Calculated properties

crystal, space group, case, theory, remark, result, measured
L12 Pd₃Au(111) slab, Pm3̄m, 9.1-Å-thick slab, DFT-PBE, doubtful: it includes the strain energy of another functional's geometry, surface energy σ 1.14 J m⁻², -
lautite (CuAsS), Pnma, -, DFT-r2SCAN, -, ΔH_f -0.26 eV/atom, "formation enthalpy = -64.11 kJ/mol (298 K, EMF with Cu+ solid electrolyte)"
WReS₂Te₂, Pm, "2D sheet, 2 ML", r²SCAN+rVV10, -, N(E) within ~0.2 eV of E_F 0.407 states/eV per atom, -
Hf₃TiS₈, P3̄m1, -, PBE+D3(BJ), -, average volume per atom 20.7 Å³/atom, -
Sn5SiGe6, P31m, -, DFT-PBE, -, "largest normal-mode wavenumber at the simulation cell's Brillouin-zone center 340.4 cm⁻¹; energy of mixing ΔE_mix (reference states: SiGe and SnGe, both in space group P63mc) 10.82 meV/atom", -
Ga4C3, R-3m, "neutral C interstitial, 28-atom cell, C-rich", PET-MAD-S 1.6 (machine-learned potential), -, formation energy E_f 3.60 eV, -
Ni₄AgCuSn₂, P4/mmm, -, DFT-r2SCAN, doubtful: it includes the strain energy of another functional's geometry, ΔH_f -0.05 eV/atom, -
AlGaSb2, P-4m2, -, DFT-PBEsol, -, polycrystalline shear modulus in the Voigt-Reuss-Hill approximation 30.25 GPa; polycrystalline Young's modulus (Hill) 76.45 GPa; isotropic Poisson ratio (VRH) 0.264; polycrystalline longitudinal elastic wave velocity v_l 4.386 km/s; polycrystalline transverse sound velocity 2.485 km/s; θ_D^el 268.3 K, -
AlBNP, P-6m2, "Ti substituting for Al, under +1.5% of biaxial strain in the (0001) plane (on the ordered crystal's own axes), 12.5% Ti", DFT-r2SCAN, "doubtful: the moment doesn't fit the electron count, so bands are partly filled on this k-mesh", calculated largest gap near E_F 0.602 eV; calculated energy separation between the highest filled and lowest empty states 0.000 eV, -
SrPbTi2O6, I-42m, -, DFT-r2SCAN, -, ΔH_f -3.03 eV/atom, -
CuSn₄AuBi₄, C2, -, DFT-r2SCAN, -, N(E) within ~0.2 eV of E_F 0.490 states/eV per atom, -
CaZn3O4, Amm2, "(010) surface, 11.8 Å film", WC, -, E_vac − E_CBM 3.85 eV, -
Al3Ta3N8, R-3m, "P substituting for N (next to 3 Al and 1 Ta), 1 in 16", DFT-PBE, -, lattice constant a 6.097 Å; unit-cell parameter c 14.99 Å; ⟨d⟩ from the doped site to its 4 NNs 2.315 Å; relative change in volume per atom 4.017 %, -
zinc-blende SiGe(110) slab, -, H-terminated 3.9 Å slab, PBE0@PBE, -, calculated energy band gap 3.54 eV, "Si0.5Ge0.5 (alloy, amorphous): optical gap = 1.45 eV (film, hydrogenated a-Si,Ge:H, about 50 at.% Ge, glow discharge, Tauc plot)"
NbZrTi₂Si₄, Pm, "Ge_Si center (site 1 of 4), with 12.5% germanium", DFT-PBEsol, -, lattice constant a 5.084 Å; b-axis lattice constant 3.683 Å; unit-cell parameter c 6.625 Å; ⟨d⟩ from the doped site to its 9 NNs 2.639 Å; relative change in volume per atom 0.922 %, -
PtRhCo₄Ni₂Al₈, I4/mmm, -, DFT-PBE, -, net spin moment 0.15 Bohr magnetons per atom, -